Computed values

compound  symmetry  case  functional  a [Å]  lattice constant b [Å]  cell parameter along the c axis [Å]  mass per unit volume [g/cc]  average nearest-neighbor distance ⟨d_NN⟩ [Å]  minimum distance from O to its nearest neighbors [Å]  lab value
bismuth tungsten oxide Bi2WO6  No. 41  (001)-plane biaxial strain: -1.5%  HSE06 hybrid DFT  5.408  16.43  5.570  9.362  1.963  1.783  Bi2WO6 (Aea2): a = 5.461 Å (nanostructure, powder XRD, on the paper's own axes); unstrained Bi2WO6 (Pca21): density 9.5 g/cm³